Calculated properties

formula	symmetry	case	theory	remark	largest atomic spin magnetic moment [μB]	lab value
wurtzstannite MnCu$_2$GeS$_4$	-	-	RPBE	-	4.023	ordered moment 4.3 μB (for Mn, neutron diffraction)
SnGe$_2$Si$_3$N$_8$	Pm, #6	Sb substitutional on Ge (site 1 of 2), substitution level 1/4	r²SCAN	-	0.169	-
o-hafnia	Pca2$_1$, #29	N substitutional on O (3-fold site), 12.5% N substitution	PBEsol	doubtful	0.506	-
Ni2GeO4	Fd-3m	-	r2SCAN+rVV10	-	1.653	ordered moment 2.2 μB (spinel, for Ni, neutron diffraction)